How well do first-principles methods describe CaP2O6 (P21/c)?

Density: calculated: DFT (r2SCAN) 2.86 g/cm³ | measured: 2.872 g/cm³ (monoclinic, crystalline polyphosphate fibre)
Volume: calculated: DFT (r2SCAN) 12.77 Å³/atom | measured: 12.71 Å³/atom (diffraction)